Computed values

compound	space group	system	functional	remark	result	experiment
TiSSe	-	2D form, uniaxially strained in-plane by +1.5%, normal to a shortest lattice vector	RPBE	-	density of states N(E) averaged over approximately E_F ± 0.2 eV 0.176 states/eV per atom; strain energy per atom 1.042 meV/atom; σ_2D (uniaxial, tensile positive) 0.911 N/m	-
β-quartz germanium oxide	P6_222	-	HSE06+D3(BJ)-ATM	-	computed minimum direct band gap 5.352 eV	GeO2 (rutile, P42/mnm): band gap = 4.68 eV
tetradymite-type Sb2SeTe2	-	+2.4% uniaxial strain parallel to [0001]	PET-MAD-S 1.6+D3(BJ) (machine-learned potential)	without LO-TO splitting	maximum zone-center phonon frequency (no LO-TO splitting) 188 cm⁻¹	unstrained Sb2SeTe2 (rhombohedral tetradymite-type, R-3m): highest zone-centre phonon = 168 cm⁻¹ (300 K, polarised micro-Raman)
defect chalcopyrite zinc indium selenide	-	biaxial ε_∥ = +0.75%, (001) plane	GGA-PBEsol	-	strain energy per atom 0.461 meV/atom; average in-plane stress (tensile positive) 0.367 GPa	-